Computed values

Compound  Space group  Functional  Mean atomic volume [Å³/atom]  observed
BS  R-3m  GGA-PBE  16.5  -
normal spinel magnesium thioindate  -  GGA-PBE  23.1  volume 21.80 Å³/atom (diffraction)
tetragonal Mg2Zr7Pt  #99  r²SCAN  22.2  -
rhombohedral FeAg7O2  #166  r²SCAN  15.3  -
orthorhombic Y3Pt5Al6  #71  r²SCAN  18.4  -
tetragonal Cu2CdTiTe4  #111  r2SCAN+rVV10  28.5  -
cubic ordered AuIn0.5Ga1.5  #224  r²SCAN  20.3  -
cubic ordered K0.5Na0.5MgF3  #225  r2SCAN+U  12.2  -
monoclinic Au7Be  #12  r²SCAN  16.6  -
trigonal Na3InBr6  #163  r2SCAN+rVV10  29.3  -
monoclinic NaAu2Ga2  #12  r²SCAN  20.0  -
orthorhombic KLi4Eu2P4  #71  r²SCAN  19.8  -